DFT results

Q: What does PBE give for Ti [P6/mmm]?
A: The density of states N(E) averaged over approximately E_F ± 0.2 eV is 0.992 states/eV per atom, the mean Fermi velocity ⟨v_F⟩ is 2.200 10⁵ m/s, the directionally averaged bare plasma frequency is 2.931 eV, the bare in-plane plasma frequency ω_p,ab is 2.926 eV, the intraband plasma energy for polarisation parallel to the c axis is 2.941 eV and the orientation-averaged ρλ product is 15.92 10⁻¹⁶ Ω m².
Experimentally, Ti (P63/mmc) has a plasma energy of 2.52 eV (Drude fit by eye to infrared optical constants).

Q: What does PBEsol give for rock-salt InN (under uniaxial strain of +1.6% in the [001] direction, other dimensions fixed)?
A: The minimum optical phonon frequency ω_min at the Γ point (imaginary modes negative) is 225.1 cm⁻¹.

Task: estimate the PBE result for intermetallic LiAgSn2 [P-3m1].
Answer: D_calc 6.245 g/cm3, average nearest-neighbor distance 2.786 angstrom, cell length a 4.447 angstrom, cell parameter along the c axis 5.469 angstrom and mean distance between the silver site and the 8 closest atoms 2.811 angstrom

Q: What does HSEsol give for LaCuSTe [P21/c] (+1.5% biaxial strain parallel to (010))?
A: The calculated minimum direct band gap is 1.018 eV.

Q: What does PBE0 give for GaAlPSb [Pmm2] (remark: doubtful: the step to a band edge, which was taken from another method's bands, may not hold here)?
A: The calculated E_gap is 1.46 eV.

Q: What does PBEsol give for the zirconium titanium vanadium nitride Zr2Ti2VN5 [R-3m] (-0.8% biaxial strain parallel to (0001))?
A: The density of states N(E) averaged over approximately E_F ± 0.2 eV is 0.450 states/eV per atom, the strain energy is 1.953 meV atom⁻¹ and the mean biaxial stress (tension positive) is -3.929 GPa.

Q: What does PBE give for AuCu3-type LuGa3?
A: The K_0 is 69 GPa.

Task: estimate the r2SCAN result for 4H-Cu (remark: without LO-TO splitting).
Answer: top zone-centre optical mode 260 cm⁻¹

Q: What does PBE give for NaBSe2 [Amm2]?
A: The mean atomic volume is 26.0 Å^3/atom.

Q: What does LDA give for the sodium lithium yttrium selenide NaLiY2Se4 [Cm] (using the NaLiY2S4 cell parameters)?
A: The average electron effective mass is 0.37 m₀.

Q: What does GFN1-xTB (tight binding) give for TaSi4C5 [R3m]?
A: The density of states N(E) averaged over approximately E_F ± 0.2 eV is 0.320 states/eV per atom, the Voigt–Reuss–Hill shear modulus is 96.51 GPa, the Hill-averaged Young's modulus is 246.5 GPa, the C11 is 339.9 GPa, the C12 is 121.4 GPa and the C13 is 88.85 GPa.

Task: estimate the PBEsol result for GeSiCSn [Pmm2] (external pressure of 20 GPa).
Answer: longest Sn–X distance (X = first-shell neighbor) 2.143 angstrom and change in cell volume -14.86 %

Task: estimate the PBEsol result for the yttrium lutetium oxide YLuO3 [P3m1] (using the LaLuO3 cell parameters) (remark: without LO-TO splitting).
Answer: top zone-centre optical mode 477 cm⁻¹

Task: estimate the AM05 result for SnGe6Pb [P3m1].
Answer: density of states N(E) averaged over approximately E_F ± 0.2 eV 0.126 states/eV per atom

Q: What does PBE give for the barium aluminum silicide BaAl2Si2 [Pnma] (-2.25% biaxial strain parallel to (001))?
A: The longest Si–X distance (X = first-shell neighbor) is 2.565 angstrom.

Q: What does PBEsol give for the gallium niobium oxide GaNbO4 [P21/c]?
A: The D_calc is 6.332 g/cm3, the average nearest-neighbor distance is 1.993 angstrom, the cell length a is 4.924 angstrom, the lattice parameter b is 4.937 angstrom, the cell parameter along the c axis is 4.890 angstrom and the conventional unit cell angle β is 90.52 deg.

Task: estimate the PBE+D3(BJ) result for NbMo3S4Se4 [Pm].
Answer: mean distance between the molybdenum site and the 6 closest atoms 2.480 angstrom

Q: What does PBE give for the cesium silver yttrium chloride Cs2AgYCl6 [Fm-3m]?
A: The minimum optical phonon frequency ω_min at the Γ point (imaginary modes negative) is 13.93 cm⁻¹, the direction-averaged optical dielectric constant is 3.081, the n_∞ (orientational average) is 1.755 and the Δn (n_e − n_o) is 0.000.

Q: What does PET-MAD-S 1.6 (machine-learned potential) give for the zirconium tungsten nitride ZrWN [Cm] (remark: without LO-TO splitting)?
A: The top zone-centre optical mode is 620 cm⁻¹.

Task: estimate the PET-OMat-S (machine-learned potential) result for delta3-MoN (-0.75% biaxial strain parallel to (0001)).
Answer: strain energy 1.796 meV atom⁻¹ and mean biaxial stress (tension positive) -3.746 GPa

Task: estimate the r²SCAN+rVV10 result for the vanadium sulfide VS2 [R3m].
Answer: density of states N(E) averaged over approximately E_F ± 0.2 eV 0.246 states/eV per atom, mean Fermi velocity ⟨v_F⟩ 1.930 10⁵ m/s, spin polarization near E_F -52.61 % and maximum site-projected spin moment 0.945 μB

Q: What does r2SCAN give for intermetallic PtNi2 [Immm]?
A: The magnetic moment per atom is 0.65 μB/atom.

Task: estimate the PBE+D3(BJ) result for In2TeSe [Cm] (ordered Cm structure with 56% unlike-atom pairs).
Answer: ΔE_f -0.36 eV/atom

Task: estimate the HSE06@PBE result for the indium aluminum antimonide InAl5Sb6 [C222] (under uniaxial strain of +3.6% in the [100] direction, other dimensions fixed).
Answer: calculated E_gap 1.48 eV

Q: What does HSEsol give for LiCuB2C2 [P-3m1]?
A: The calculated minimum direct band gap is 1.831 eV.

Q: What does PBEsol give for SiGe [R-3m] (+0.75% biaxial strain parallel to (0001))?
A: The cell length a is 3.958 angstrom, the cell parameter along the c axis is 19.20 angstrom, the D_calc is 3.852 g/cm3, the average nearest-neighbor distance is 2.404 angstrom, the minimum first-shell coordination distance d_min of Ge is 2.409 angstrom and the longest Ge–X distance (X = first-shell neighbor) is 2.438 angstrom.

Q: What does PBE give for the barium strontium chromium oxide BaSrCr2O6 [Fm-3m] (+3% biaxial strain parallel to (001))?
A: The density of states N(E) averaged over approximately E_F ± 0.2 eV is 0.738 states/eV per atom.

Q: What does PBEsol give for Mg7La [P4/mmm] (-1% biaxial strain in the (001) plane)?
A: The D(E_F) is 0.533 states/eV per atom, the strain energy is 0.753 meV atom⁻¹ and the mean biaxial stress (tension positive) is -0.548 GPa.

Task: estimate the PBE result for the scandium indium nitride Sc3In2N5 [I4/mmm].
Answer: minimum optical phonon frequency ω_min at the Γ point (imaginary modes negative) 94.76 cm⁻¹

Task: estimate the PBEsol result for the lanthanum manganese iron oxide La2MnFeO6 [R-3] (remark: not the ground state).
Answer: cell length a 5.521 angstrom, cell parameter along the c axis 13.21 angstrom, D_calc 6.925 g/cm3, average nearest-neighbor distance 2.028 angstrom, minimum first-shell coordination distance d_min of O 1.928 angstrom and longest O–X distance (X = first-shell neighbor) 2.019 angstrom

Q: What does r2SCAN give for PbHfO3 [Amm2] (-1.2% biaxial strain in the (100) plane)?
A: The mean atomic volume is 14.0 Å^3/atom.
Experimentally, unstrained PbHfO3 (Pbam) has a volume of 14.10 Å³/atom (100 K, diffraction).

Q: What does HSE06@PBE give for the cesium iodide CsI [Fm-3m] (-1.5% biaxial strain parallel to (001))?
A: The calculated minimum direct band gap is 4.980 eV.
Measurements on unstrained CsI (Pm-3m) find a band gap of 6.2 eV.